1. melonite (nickel ditelluride): revPBE+D3 (remark: D3 may have made this false) Ni spin moment 0.00 μ_B
2. Ba3MgTa2O9 [P-3m1]: r2SCAN0 volume per atom 13.5 Å³/atom; vs measured: volume = 13.65 Å³/atom (diffraction)
3. braunite (Mn7SiO12): r2SCANh calculated direct gap Eg^dir 1.27 eV
4. tetragonal lanthanum dicarbide [#139]: r2SCAN volume per atom 17.3 Å³/atom; vs measured: volume = 16.95 Å³/atom (diffraction)
5. Na2In2GeS6 [Cc]: HSE06 ΔHf -0.86 eV/atom
6. EuCdGeS4 [#40]: PBE Eu spin moment 6.76 μ_B
7. CsCl-type TiOs: revPBE+D3 a 3.049 Å; vs measured: a = 3.077 Å (B2)
8. half-Heusler TiCoSn: optB88-vdW volume per atom 17.4 Å³/atom; vs measured: volume = 17.97 Å³/atom (diffraction)
9. LiZnN [F-43m]: r2SCAN+rVV10 volume per atom 9.5 Å³/atom; vs measured: volume = 9.67 Å³/atom (diffraction)
10. delafossite LaCuO2 [#166]: BLYP ΔHf -2.52 eV/atom
11. zirconia (ZrO2) [#137]: PBE0 static dielectric constant 52.2; vs measured: static permittivity = 26 (tetragonal, ceramic, 298 K, at 100 kHz)
12. L12 Fe3Pt [#221]: HSE06 volume per atom 13.5 Å³/atom; vs measured: volume = 14.49 Å³/atom (diffraction)